Within hybrid DFT (HSE06), Cu3SbS4 (No. 215) is found to have a V/N of 19.7 Å³/atom. As measured, Cu3SbS4 (I-42m) has a volume of 19.49 Å³/atom (diffraction).